compound; space group; case; functional; remark; result; measured
ordered BaSe0.8Te0.2 (100); Immm, #71; 4.7 Å thick; r2SCAN+D3(BJ)-ATM; doubtful: it includes the strain energy of another functional's geometry; surface energy 0.58 J/m2; -
In5Te6; C2/m; neutral C interstitial, 33-atom cell, In-rich; SevenNet-l3i5 (machine-learned potential); -; formation energy 3.02 eV; -
SnGeTeS3; P1, #1; -; MS1; -; formation energy -0.27 eV/atom; -
Nb2W (001); I4/mmm, #139; 4.9 Å thick; HSE03; -; calculated band gap 0.00 eV; -
NP-LaPdSn (001); -; 15.8 Å thick; r²SCAN; -; density of states within about 0.2 eV of the Fermi level 0.585 states/eV per atom; -
VCl3; P-31m, #162; 2D sheet, 1 layer thick; PBEsol; -; magnetic moment 0.50 μB/atom; -
ZrPt2Se6; P-3m1, #164; substitutional vanadium on the zirconium site, 1-in-4 replacement; rev-vdW-DF2; -; "density of states within about 0.4 eV of the Fermi level 0.248 states/eV per atom; spin polarisation near the Fermi level 35.22 %; net spin moment of the cell 1.726 μB; largest spin moment on one atom 1.588 μB"; -
Y3Sb2Te; -; (10-10)-oriented film, film thickness ~11 Å, {211}-oriented with respect to the parent cubic axes; HISS; -; density of states within about 0.2 eV of the Fermi level 0.538 states/eV per atom; -
HfGe2; C2/c, #15; substitutional zirconium on the hafnium site (ZrHf), 1-in-10 replacement; PBEsol; -; substitution energy -0.42 eV; -
SrPdAgGe2; I-4m2, #119; substitutional gallium on the germanium site (GaGe), 1-in-10 replacement; PBEsol; -; density of states within about 0.4 eV of the Fermi level 0.461 states/eV per atom; -
rhombohedral LaAlO3; -; substitutional mercury on the aluminum site (HgAl), 1-in-14 replacement; TM; -; "net spin moment of the cell 0.999 μB; largest spin moment on one atom 0.220 μB"; -
Pd8SbSe2 (100); C2/m, #12; 20.9 Å thick; r2SCAN+SOC; -; work function 4.76 eV; -
Na5HClF3; Cm, #8; -; r²SCAN; -; "hole mass (harmonic mean over directions) 3.788 m_e; energy of mixing from Na5HF4 and Na5HCl4 in the C2/m structure 45.68 meV/atom"; -
ScAg2Sb; P4/mmm, #123; neutral silver-on-scandium antisite defect (AgSc), 32-atom simulation cell; r2SCAN-L; -; density of states within about 0.4 eV of the Fermi level 0.361 states/eV per atom; -
TiVSi4; C2/m; (001) surface, 7.1 Å film; r²SCAN; -; work function 4.44 eV; -
MgSnPAs; Cc, #9; -; GW (G₀W₀@PBEsol); -; calculated band gap 1.56 eV; -
ordered Cd0.8Zn0.2Se; R3m, #160; -; HSE06; -; calculated smallest direct gap 1.521 eV; -
Pd5Ag3; Cmmm, #65; -; PBEsol; -; elastic Debye temperature 284.8 K; -
Fe2As2TeSe; P-1, #2; -; PET-OMat-S (machine-learned potential); -; bulk modulus 129 GPa; -
Au4GaSnSb2; I4/mmm, #139; neutral vacancy on the antimony sublattice (VSb), 32-atom simulation cell, with respect to the elemental phases; SevenNet-0 (machine-learned potential); -; formation energy -0.48 eV; -
CuSbSe; P213; -; r²SCAN; -; density of states within about 0.4 eV of the Fermi level 0.479 states/eV per atom; -
CeRuSiH (100); P4/nmm, #129; 8.3 Å thick; PBEsol; -; work function 3.73 eV; -
WAlO4; C2/m; Bi substituting for Al, 1 in 8; HSE06; -; "calculated widest gap near the Fermi level 1.643 eV; calculated gap between filled and empty levels 1.643 eV"; -
CsO4Br; I41/amd; -; r²SCAN; -; formation energy -0.47 eV/atom; -
Tm2Si2O7; C2/m; -; SevenNet-l3i5 (machine-learned potential); not the ground state; volume 12.9 Å³/atom; volume 12.69 Å³/atom (293 K, diffraction)
TlSe-type In0.5Ga0.5Te; -; substitutional yttrium on the indium site (YIn), 1-in-8 replacement; r²SCAN; -; calculated gap between filled and empty levels 0.000 eV; -
LaCoBN; P4/nmm, #129; substitutional carbon on the boron site (CB), 1-in-8 replacement; PBEsol+DMFT; -; "largest lasting moment of a d shell in the paramagnet 0.056 μB; largest instantaneous moment of a d shell 1.406 μB"; -
VWIr2; P4/mmm, #123; neutral vacancy on the iridium sublattice (v_{Ir}), 32-atom simulation cell, with respect to the elemental phases; r²SCAN; -; formation energy 3.62 eV; -
In3AlGa2P6; Cm; -; r²SCAN; -; "mean electronic relative permittivity 9.169; long-wavelength refractive index (mean over directions) 3.028"; -
Sc2Fe3Cu; P63/mmc; -; PBEsol; -; lowest optical phonon at the zone centre (negative if imaginary) 111.8 cm⁻¹; -
Ti3MoCo2Si3 (010); Amm2, #38; 16.1 Å thick; HSE06; -; work function 4.09 eV; -
D022 NbPd3; I4/mmm, #139; substitutional tin on the palladium site (SnPd) (site 1 of 2), 1-in-27 replacement; r²SCAN; -; substitution energy 0.23 eV; -